[DFT-r2SCAN] trigonal Hf2PbB3 (P-3m1): net moment = 0.00 μB per atom
[r2SCAN+U+rVV10] orthorhombic La10Cu7O22 (Cmmm): density = 7.02 g/cm³, energy above competing phases = 48 meV/atom
[r2SCAN+rVV10] orthorhombic Sr5Ge2Te2 (Cmce): shear modulus = 26 GPa, Young's modulus = 63 GPa
[DFT-r2SCAN] tetragonal TaIr4Ge (001) surface (I4/mmm): work function = 4.66 eV
[the study of adsorption in HSE06+D4 (starting from r2SCAN+rVV10's structures)] monoclinic HfSe3 (001) surface (P21/m): adsorption energy of CO by HSE06+D4 = -0.13 eV
[DFT-r2SCAN] orthorhombic ThFeCoAl (Pmma): largest atomic moment = 2.75 μB, magnetisation = 0.59 T, size of the spin polarisation at Fermi level = 13 %, lead of parallel spins over the best other order = 12 meV per magnetic atom
[DFT-r2SCAN] tetragonal ScCoSi (P4/nmm) (remark: the magnetic order is undecided): largest atomic moment = 0.22 μB, magnetisation = 0.00 T, size of the spin polarisation at Fermi level = 0.00 %, lead of parallel spins over the best other order = -1 meV per magnetic atom
[r2SCAN+rVV10] orthorhombic Ba3Pb2O3 (Cmcm): density = 7.75 g/cm³, energy above competing phases = 26 meV/atom, cohesive energy = 4.78 eV/atom, states at Fermi level = 0.15 per eV per atom
[DFT-r2SCAN] rhombohedral Y3InAs2Te2 (R-3m): shear modulus = 31 GPa, Young's modulus = 75 GPa
[DFT-r2SCAN] orthorhombic Sr2Cu2Ga (100) surface (Immm): surface energy = 0.63 J/m²
[r2SCAN+rVV10] triclinic GdPd15Se31Cl (P1): density = 6.58 g/cm³, energy above competing phases = 59 meV/atom, cohesive energy = 3.65 eV/atom
[G₀W₀@HSE06] monoclinic Li3As4O12 (C2/m), start: HSE06: band gap by G0W0 from HSE06 = 2.54 eV, least direct gap within one spin by G0W0 from HSE06 = 2.61 eV, splitting of the conduction edge between the spins by G0W0 from HSE06 = 3.69 eV, splitting of the valence edge between the spins by G0W0 from HSE06 = 0.10 eV
[DFT-r2SCAN] SrCa2Ni3Ir3 (C2/m): density = 10.07 g/cm³, energy above competing phases = 36 meV/atom, cohesive energy = 4.91 eV/atom, states at Fermi level = 0.55 per eV per atom
[DFT-r2SCAN] trigonal InSi24As8 (P-3m1): net moment = 0.00 μB per atom
[derived from HSE06, and from the study of a defect (r2SCAN, against HSE06's band edges)] trigonal Sr3Ga3Ge2TaO14 (P321), H interstitial: formation energy of H⁺ at hydrogen's donor level = 1.85 eV
[DFT-r2SCAN] trigonal Sr2(SO4)2·H2O (P31): shear modulus = 26 GPa, Young's modulus = 65 GPa
[r2SCAN+rVV10] tetragonal ordered Hg0.25Cd0.75Te (I-42m): volume = 34.7 Å³ per atom
[DFT-r2SCAN] trigonal Zr3Sn2C2 (P-3m1): volume = 17.9 Å³ per atom
[DFT-r2SCAN] monoclinic AgPd7O12 (P2/m): energy of formation = -0.44 eV per atom
[DFT-r2SCAN] Sc2B3C (P6/mmm): net moment = 0.00 μB per atom
[the study of adsorption in HSE06 (starting from r2SCAN+rVV10's structures)] α-NiMoO4 (110) surface (C2/m), slab: large: adsorption energy of CO by HSE06 = -0.33 eV
[DFT-HSE06] monoclinic La4Gd12Al16O47 (Pm): calculated band gap with spin-orbit coupling = 2.74 eV
[DFT-HSE06] hexagonal KNbSe2 (P63/mmc): calculated least direct gap = 1.32 eV, calculated band gap with spin-orbit coupling = 1.10 eV
[DD-r2SCANH with spin-orbit coupling] tetragonal Mg7Zn5O12 (P4/mmm): excess of the least direct gap over the band gap by DD-r2SCANH = 1.10 eV
[DFT-HSE06] scheelite-type NaBiW2O8 (I-4): calculated band gap = 4.22 eV [measured: NaBiW2O8 (alloy, I41/a): band gap = 3.5 eV (300 K, optical transmission)]
[DFT-r2SCAN] trigonal Nd28C2O41 (P-3), neutral Nd vacancy, Nd-rich conditions: defect formation energy = 6.09 eV
[r2SCAN+rVV10] rhombohedral NaNbO3 (02-21) surface (R3c): surface energy = 1.24 J/m²
[DFT-r2SCAN] Zr7AgGa2 (P4/mmm): net moment = 0.00 μB per atom
[DFT-r2SCAN] orthorhombic Ti3Sn2B4 (Immm): volume = 13.3 Å³ per atom
[r2SCAN+rVV10] tetragonal TiV2MoO10 (P4/n): bulk modulus = 43 GPa
[DFT-r2SCAN] orthorhombic BaSrScWO5N (100) surface (Imm2): surface energy = 1.37 J/m²
[PET-MAD corrected by r2SCAN+U, by classical dynamics] tetragonal CaCu2O4 (I41/a): log10 of O's tracer diffusion coefficient (or its upper limit) at 1200 K with 2% of its sites empty, in dynamics under a potential corrected by DFT = -7.75 cm²/s, log ionic conductivity of O (or its upper limit) at 1200 K with 2% of its sites empty = -2.31 log₁₀ of S/cm